Simulation summary

We ran DFT (r2SCAN) on a (010) slab of ordered PbS0.25Se0.25Te0.5 [C2/m, no. 12] (8.8-Å-thick slab) and found that its ionization potential is 4.86 eV.

When a (11-20) slab of TaSiC2 [P6_3mc, no. 186] (8.0-Å-thick slab) is calculated with DFT-PBE, the work function φ is 3.66 eV.

When YPtBi [F-43m, no. 216] is calculated with DFT (r2SCAN), the cell length a is 6.706 Å. When YPtBi (F-43m) is measured, a = 6.64 Å (half-Heusler (MgAgAs type), single crystal, X-ray diffraction).

We ran PBE+D3(BJ)+SOC on a (110) film of LiI (about 11 Å thick, with Br for the outermost I) and found that its ionization potential is 4.87 eV.

When a (010) slab of TaNb2CN2 [Imm2, no. 44] (4.4-Å-thick slab) is calculated with DFT-PBE (remark: doubtful: it includes the strain energy of another functional's geometry), the surface energy is 1.24 J m-2.

We ran DFT-PBE on HfGeSn2O8 [Immm, no. 71] and found that its heat of formation is -2.06 eV per atom.

We ran SevenNet-0 (machine-learned potential) on a (110) slab of Ni2AuSn [Fm-3m, no. 225] (8.8-Å-thick slab) and found that its surface energy is 0.86 J m-2.

When the (111) surface of antifluorite Na2S [Fm-3m] (11.3 Å film) is calculated with DFT-PBE (remark: doubtful: it includes the strain energy of another functional's geometry), the surface energy is 0.24 J m-2.

We ran PBE+D3 on an isolated sheet of Bi2InSbTe3Se3 and found that its ionization potential is 5.38 eV.

When TaMoN2 [P-3m1, no. 164] is calculated with SevenNet-l3i5 (machine-learned potential), the bulk elastic modulus is 237 GPa.

We ran r²SCAN+rVV10 on ordered Sn0.125Si0.1875Ge0.6875 [Pm, no. 6] and found that its atomic volume is 23.6 Å^3/atom.

When a (11-20) slab of ordered ScTa0.5Nb0.5N2 [P-6m2, no. 187] (4.6-Å-thick slab) is calculated with PET-OMat-S (machine-learned potential), the surface energy is 2.54 J m-2.

We ran SevenNet-l3i5 (machine-learned potential) on Sn_In in InGaAlAs3 [P3m1, no. 156] (sublattice concentration 1/4) and found that its substitutional energy is 0.45 eV.

We ran DFT-PBEsol on Al_Si (site 1 of 4) in ordered Zr0.25Ti0.75Si [Pm, no. 6] (dopant: Al, 12.5%) and found that its cell length a is 5.092 Å, its unit cell dimension b is 3.678 Å, its unit cell dimension c is 6.620 Å, its mean dopant-site bond length (CN = 9) is 2.654 Å and its change in average atomic volume is 1.614 %.

When the (110) surface of Na2Te [Fm-3m] (15.5 Å film) is calculated with DFT (LDA) (remark: doubtful: it includes the strain energy of another functional's geometry), the surface energy is 0.32 J m-2.

We ran DFT (r2SCAN) on a (11-20) slab of ordered Ga0.5Al0.5N [P3m1, no. 156] (9.5-Å-thick slab) (remark: doubtful: it includes the strain energy of another functional's geometry) and found that its surface energy is 2.22 J m-2.

When Hg7SeSTe5 [Cm, no. 8] is calculated with MACE-MPA-0+D3(BJ) (machine-learned potential), the heat of formation is -0.11 eV per atom.

When Bi_Sn in TiSnS2Se2 [P3m1, no. 156] (sublattice concentration 1/4) is calculated with PBE+D3(BJ), the cell length a is 3.620 Å, the unit cell dimension c is 11.77 Å, the mean dopant-site bond length (CN = 6) is 2.696 Å and the change in average atomic volume is 1.291 %.

When ordered MgGeAs0.5P1.5 [C2, no. 5] is calculated with PBE+D3(BJ), the direction-averaged hole mass mh (harmonic mean) is 0.236 m0.

We ran DFT-PBE on PtPdSi2 [P2_1/m, no. 11] and found that its cell length a is 5.641 Å, its unit cell dimension b is 3.561 Å and its unit cell dimension c is 6.062 Å.

When Cd2AsCl [P3m1, no. 156] is calculated with DFT-PBEsol (remark: doubtful), the VRH shear modulus G is 6.90 GPa, the isotropic Young's modulus in the Voigt–Reuss–Hill (VRH) scheme is 19.33 GPa, the single-crystal elastic constant C11 is 60.34 GPa, the single-crystal elastic constant C12 is 50.69 GPa, the single-crystal elastic constant C13 is 18.69 GPa and the single-crystal elastic constant C33 is 31.55 GPa.

We ran DFT-PBE on a sheet of GeSe2 [P-3m1] (2 layers) and found that its work function φ is 5.56 eV.

We ran DFT-PBEsol on NaAuPb [Fmmm, no. 69] and found that its cell length a is 5.606 Å, its unit cell dimension b is 9.828 Å, its unit cell dimension c is 10.48 Å, its volumetric mass density is 9.832 g cm⁻³, its mean nearest-neighbour distance is 2.960 Å and its average distance from Au to its 10 nearest neighbors is 2.991 Å.

We ran DFT (r2SCAN) on Pd2Pt4Ge3 [Amm2, no. 38] (remark: doubtful: it includes the strain energy of another functional's geometry) and found that its heat of formation is -0.46 eV per atom.